| crystal | space group | system | theory | remark | result | experimental value |
|---|---|---|---|---|---|---|
| Al1 As2 Ga1 In2 Sb2 | Pmm2, No. 25 | - | PET-MAD-S 1.6 (machine-learned potential) | - | mean atomic volume 28.6 Å^3/atom | - |
| Ge7SnSi2 | Imm2 | - | PET-OMat-S (machine-learned potential) | - | compression modulus 58 GPa | - |
| Ge1 Ni6 Pt2 Si3 | Pm, No. 6 | neutral nickel monovacancy (site 1 of 6), 24-atom supercell, referenced to the pure elements | r2SCAN | doubtful: it includes the strain energy of another functional's geometry | defect formation enthalpy ΔHf 0.76 eV | - |
| Al3 As7 Ga4 | Cm, No. 8 | - | r2SCAN | - | calculated largest spacing between adjacent energy levels near the Fermi level 1.583 eV; calculated HOMO-LUMO gap 1.583 eV | - |
| ilmenite-type LiNbO3 | R-3, No. 148 | - | SevenNet-l3i5 (machine-learned potential) | - | enthalpy of formation -2.46 eV/atom | LiNbO3 (rhombohedral, R3c): formation enthalpy = -1342 kJ/mol, or -2.782 eV/atom (powder, 298 K, oxide melt solution calorimetry with thermochemical cycle) |
| O8 Ru3 W1 | P2/m, No. 10 | neutral oxygen monovacancy (site 2 of 4), 24-atom supercell, referenced to the pure elements | AM05 | doubtful: it includes the strain energy of another functional's geometry | defect formation enthalpy ΔHf 3.92 eV | - |
| O3 W1 | Pmmn, No. 59 | at a (100) biaxial strain of -1% | HSE03 | - | calculated largest spacing between adjacent energy levels near the Fermi level 1.503 eV; calculated HOMO-LUMO gap 1.503 eV | unstrained O3 W1 (P21/c): band gap = 2.72 eV |
| Hg2 S1 Se1 | P3m1, No. 156 | - | PBEsol | - | unit cell dimension a 4.251 angstrom; c-axis length 20.89 angstrom | - |
| Hf1 N6 Ti4 Zr1 | Pm, No. 6 | - | r2SCAN | - | density of states N(E) averaged over approximately EF ± 0.4 eV 0.393 states/eV per atom | - |
| Cd2 Mg2 O8 Si1 Sn1 | Imm2, No. 44 | - | r2SCAN | - | enthalpy of formation -2.15 eV/atom | - |
| Ge2 Sn3 | Cm, No. 8 | neutral tin monovacancy (site 2 of 6), germanium-rich, 30 atoms/cell | LDA | doubtful: it includes the strain energy of another functional's geometry | defect formation enthalpy ΔHf 1.37 eV | - |
| Ge1 Si1 | Imm2, No. 44 | (010) facet, H-terminated 3.9 Å slab | HSE06@PBE | - | ionisation energy 5.35 eV | - |
| orthorhombic WTe2 | - | 2D sheet, 3-layer | PBE+D3(BJ) | - | electron work function 4.34 eV | WTe2 (Pmn21): work function = 4.9 eV ((001) face, laser ARPES) |
| Nb1 O8 Ta1 Y2 | P-1, No. 2 | - | PBE | - | harmonic average of the effective mass of holes over crystal directions 3.944 m_0 | - |
| Cd2 P1 S6 Sb1 | - | 2D sheet | HSE06 | doubtful | conduction band minimum below the vacuum level 4.14 eV | - |
| Ba3 O12 Sn4 Sr1 | Im-3m, No. 229 | - | SevenNet-l3i5 (machine-learned potential) | - | mean atomic volume 14.5 Å^3/atom | - |